Computed values

[HSE06+D3] Te₄O₆Cl₃F [P1]: computed band gap = 4.05 eV
[TM] Y₇Au₂Te₂ [Imm2], neutral V(Te) (8-fold site), 33 atoms/cell: density of states within about 0.4 eV of the Fermi level = 1.004 states/eV per atom
[WC] BaSr₂TiAl₂O₉ [P3̄m1] (remark: doubtful: the average over energy may be far from the value at the Fermi level itself, and can even change the other way): density of states within about 0.4 eV of the Fermi level = 0.619 states/eV per atom
[EAM (force field)] MgZrCo [Cmcm] (remark: doubtful: it relaxed to a cell whose proportions differ from the given one's by over 8%): shear modulus (Hill average) = 37.39 GPa, Young's modulus (Hill average) = 99.78 GPa, Poisson's ratio (Hill average) = 0.334, longitudinal speed of sound in a polycrystal = 5.276 km/s, transverse speed of sound in a polycrystal = 2.633 km/s, elastic Debye temperature = 336.2 K
[DFT-r2SCAN] Fe₄CoPdNi₂ [I4mm], (100) facet, 5.4 Å slab: work function = 4.64 eV
[DFT-r2SCAN] La₃AuS₆ [P1̄], (110) facet, 10.7 Å slab (remark: doubtful: the cells may differ in a second way, such as a distortion that only some of them made, so their differences needn't come from the stated change): ionization energy = 5.51 eV
[DFT-r2SCAN] RuP₃ [P1̄], (001) facet, 10.9 Å slab: work function = 5.22 eV
[r2SCAN+D3(BJ)] HfZrSn2Se8 [P3m1], S substituting for Se (site 7 of 8), 1 in 32: lattice constant a = 3.792 Å, lattice constant c = 24.84 Å, mean distance from the doped site to its 3 nearest neighbours = 2.555 Å, change in volume per atom = -0.299 %
[DFT-HSE06] Ca₂AlBiO₆ [P2₁/c], (010) facet, 8.4 Å slab: surface energy = 1.29 J/m2
[DFT-HSE06] LuScO₃ (lutetium scandate) [P6₃/mmc]: volume = 13.2 Å³/atom
[rev-vdW-DF2] ordered NbMoS₃.₅Se₀.₅ [Pm], neutral V(S) (site 1 of 7), 24 atoms/cell: density of states within about 0.4 eV of the Fermi level = 0.506 states/eV per atom
[HISS] Sc3Pt2In [P4/mmm], (101) surface, 12.6 Å film: work function = 3.79 eV
[DFT-PBEsol] L12 Pu₃Ga, (311) facet, 6.7 Å slab (remark: not the ground state): net magnetic moment = 4.39 μB/atom
[DFT-r2SCAN] CePd2Si2 [I4/mmm], (100) surface, 6.2 Å film (remark: doubtful: it includes the strain energy of another functional's geometry): surface energy = 1.51 J/m2
[DFT-HSE06] Au₃InSbBi [P2₁/m] (remark: doubtful: it includes the strain energy of another functional's geometry): formation energy = -0.03 eV/atom
[DFT-r2SCAN] La₄YAu₅ [P4/mmm]: formation energy = -0.86 eV/atom
[DFT-PBEsol] Cs₂ReFBr₅ [I4mm], neutral V(Br) (site 1 of 2), 36 atoms/cell (remark: not the ground state; doubtful: the moment doesn't fit the electron count, so bands are partly filled on this k-mesh): net spin moment of the cell = 12.29 μB, largest spin moment on one atom = 1.789 μB
[DFT-HSE06] Zr₂N₂O [C2/m], (010) facet, 8.5 Å slab: ionization energy = 5.16 eV
[DFT-r2SCAN] RhCu₈ [I4/mmm], Li(Cu) (next to 10 Cu and 2 Rh), 1 of 24 replaced: substitution energy = -0.17 eV
[DFT-PBEsol] BeZnSi₂P₄ [I4̄], Cd(Zn), 1 of 5 replaced: substitution energy = 0.74 eV
[DFT-r2SCAN] CdSn₃Te₄ [P4/mmm]: computed band gap = 0.00 eV; vs lab value: CdSn3Te4 (rock salt, Fm-3m): optical gap 0.8 eV (film, direct, optical transmittance)
[DFT-r2SCAN] ZrPdSi [Pnma], Sc(Zr), 1 of 8 replaced: substitution energy = 0.14 eV
[DFT (LDA)] CaSn₂Br₆ [C2/m]: mean electron effective mass = 0.49 m_e
[DFT-HSE06] HfTi6SiC4 [P-6m2], neutral Ti vacancy (site 2 of 3), 48-atom cell, from the pure elements (remark: doubtful: it includes the strain energy of another functional's geometry): formation energy = 5.14 eV
[DFT-r2SCAN] hexagonal magnesium diboride: lattice constant a = 3.070 Å, lattice constant c = 3.506 Å; vs lab value: a = 3.086, c = 3.524 Å (hexagonal AlB2-type, ceramic, X-ray diffraction)
[r2SCAN+rVV10] ScZrSi [P4/nmm], (100) facet, 8.0 Å slab: work function = 3.49 eV
[DFT-HSE06] CaYPS [R3m]: shear modulus (Hill average) = 49.40 GPa, Young's modulus (Hill average) = 119.9 GPa, elastic constant C11 = 137.5 GPa, elastic constant C12 = 35.86 GPa, elastic constant C13 = 39.96 GPa, elastic constant C33 = 122.5 GPa
[SevenNet-l3i5 (machine-learned potential)] Zr₆NO [R3̄], neutral V(Zr), relative to the pure elements, supercell of 32 atoms: formation energy = 1.63 eV
[HISS] Sr6Pt2Au [P-31m]: density of states within about 0.2 eV of the Fermi level = 0.450 states/eV per atom
[DFT-PBEsol] ordered Mg₀.₂₅Cd₀.₅Hg₀.₂₅Te [P3m1]: volume = 34.1 Å³/atom
[r2SCAN+SOC] delta-tungsten mononitride, Al(W), 1 of 18 replaced (remark: doubtful: it includes the strain energy of another functional's geometry): substitution energy = -2.10 eV
[DFT (LDA)] Na4Cd4As3P [P-43m]: formation energy = -0.35 eV/atom